Calculated properties

| Compound | Symmetry | System | Method | Remark | Result | observed |
|---|---|---|---|---|---|---|
| Zn₂AuAgCo₄ | P2/m | superlattice with a 1 + 1 repeat | DFT-PBE | - | density of states within about 0.4 eV of the Fermi level 0.917 states/eV per atom; spin polarisation near the Fermi level -64.45 %; largest spin moment on one atom 1.630 μB | - |
| PbCdSeS | R3m | - | rSCAN | doubtful: it includes the strain energy of another functional's geometry | formation energy -0.7 eV/atom | - |
| WS2 | P63/mmc | - | MACE-MPA-0+D3(BJ) (machine-learned potential) | - | volume 18 Å³/atom | volume = 17.68 Å³/atom (diffraction) |
| NiPd | P4/nmm | 2 + 2 superlattice | DFT-PBEsol | - | net magnetic moment 0.5 μB/atom | - |
| HfPbN₂ | Ima2 | - | DFT-r2SCAN | - | mean electron effective mass 0.45 m_e | - |
| AlCo₂Ti | P4/mmm | - | DFT-PBEsol | - | computed band gap 0.0 eV | - |
| LaSiGe | P2/c | 2 + 2 superlattice | DFT-PBE | - | density 5.760 g/cm³; mean distance to the nearest neighbour 2.700 Å; lattice constant a 6.129 Å; lattice constant b 6.137 Å; lattice constant c 7.967 Å; β of the conventional cell 112.8 ° | - |
| GeSb₂Se₄ | - | 2D form, bilayer, one layer rotated by 180°, Se directly above Ge | rSCAN | doubtful | work function 5.8 eV | - |
| GeBi₂SeTe₃ | - | 2D form, two monolayers stacked with a 180° twist, selenium above deeper-lying tellurium | rVV10 | - | lattice constant a 4.327 Å; mean distance to the nearest neighbour 3.018 Å; height between the outermost atoms 25.60 Å; spacing of the two layers' centres 14.24 Å | - |
| SnGe₃S₂Te₂ | Pm | - | rev-vdW-DF2 | - | hole mass (harmonic mean over directions) 0.733 m_e | - |
| WMoO₆ | P4mm | superlattice with a 1 + 1 repeat | DFT-PBE | - | formation energy -2.0 eV/atom | - |
| SnTa₂SiC₄ | P3m1 | superlattice with a 2 + 2 repeat | DFT-PBE | - | density of states within about 0.4 eV of the Fermi level 0.319 states/eV per atom | - |